First-principles data

triclinic Ga2SeTe3Zn (P1, #1); r²SCAN+rVV10 (remark: without LO-TO splitting); maximum zone-center phonon frequency (no LO-TO splitting) 231 cm^-1
triclinic silver pyrotungstate (P-1, #2); r2SCAN (remark: without LO-TO splitting); maximum zone-center phonon frequency (no LO-TO splitting) 982 cm^-1
elpasolite Cs2LiYCl6 (Fm-3m); r²SCAN+rVV10 (remark: without LO-TO splitting); maximum zone-center phonon frequency (no LO-TO splitting) 290 cm^-1
tetragonal ordered In0.5Al0.5Te (I-42d, #122); r²SCAN+rVV10 (remark: has imaginary modes; without LO-TO splitting); maximum zone-center phonon frequency (no LO-TO splitting) 331 cm^-1
monoclinic AsAuGe (C2, #5); r2SCAN (remark: without LO-TO splitting); maximum zone-center phonon frequency (no LO-TO splitting) 260 cm^-1
Cu2CdSiSe4 (Pmn21); r2SCAN (remark: without LO-TO splitting); maximum zone-center phonon frequency (no LO-TO splitting) 412 cm^-1
monoclinic lithium metaniobate (C2/c, #15); r2SCAN (remark: without LO-TO splitting); maximum zone-center phonon frequency (no LO-TO splitting) 800 cm^-1; vs measured: LiNbO3 (R-3): highest zone-centre phonon = 738 cm⁻¹ (powder, Raman scattering)
tetragonal Ga2O6Sr3 (I4/mmm, #139); r2SCAN (remark: without LO-TO splitting); maximum zone-center phonon frequency (no LO-TO splitting) 652 cm^-1
AgAuSe (P21); r²SCAN+rVV10 (remark: without LO-TO splitting); maximum zone-center phonon frequency (no LO-TO splitting) 224 cm^-1
CaRh3B2 (P6/mmm); r2SCAN (remark: without LO-TO splitting); maximum zone-center phonon frequency (no LO-TO splitting) 595 cm^-1
hexagonal Ni3Sn; r2SCAN (remark: without LO-TO splitting); maximum zone-center phonon frequency (no LO-TO splitting) 270 cm^-1
alpha-NaFeO2-type HfN2Sr; r2SCAN (remark: without LO-TO splitting); maximum zone-center phonon frequency (no LO-TO splitting) 615 cm^-1
tetragonal GeInO6W (P42nm, #102); r²SCAN+U (remark: without LO-TO splitting); maximum zone-center phonon frequency (no LO-TO splitting) 833 cm^-1
monoclinic CaNb3O8 (Cm, #8); r2SCAN (remark: without LO-TO splitting); maximum zone-center phonon frequency (no LO-TO splitting) 916 cm^-1
tetragonal As4BeMgSi2 (I-4, #82); r2SCAN (remark: without LO-TO splitting); maximum zone-center phonon frequency (no LO-TO splitting) 476 cm^-1
wurtzite cuprous hydride; r2SCAN (remark: without LO-TO splitting); maximum zone-center phonon frequency (no LO-TO splitting) 1174 cm^-1
rhombohedral GaSiTe (R-3m, #166); r²SCAN+rVV10 (remark: without LO-TO splitting); maximum zone-center phonon frequency (no LO-TO splitting) 463 cm^-1
BaCdS2 (Pnma); r²SCAN+rVV10 (remark: without LO-TO splitting); maximum zone-center phonon frequency (no LO-TO splitting) 317 cm^-1
cubic potassium magnesium hydride (Pm-3m, #221); r2SCAN (remark: without LO-TO splitting); maximum zone-center phonon frequency (no LO-TO splitting) 1207 cm^-1
triclinic CoCuO12V4 (P1, #1); r²SCAN+U (remark: without LO-TO splitting); maximum zone-center phonon frequency (no LO-TO splitting) 963 cm^-1
Zn3GeF8 (Cm); r2SCAN (remark: has imaginary modes; without LO-TO splitting); maximum zone-center phonon frequency (no LO-TO splitting) 579 cm^-1
Ba7MnFe6F34 (C2/m); r²SCAN+U (remark: without LO-TO splitting); maximum zone-center phonon frequency (no LO-TO splitting) 562 cm^-1
sillimanite (Al2O5Si) (Pnma, #62); r2SCAN (remark: without LO-TO splitting); maximum zone-center phonon frequency (no LO-TO splitting) 1179 cm^-1
trigonal lithium hexafluoromanganate(IV) (P-3m1, #164); r²SCAN+U (remark: without LO-TO splitting); maximum zone-center phonon frequency (no LO-TO splitting) 693 cm^-1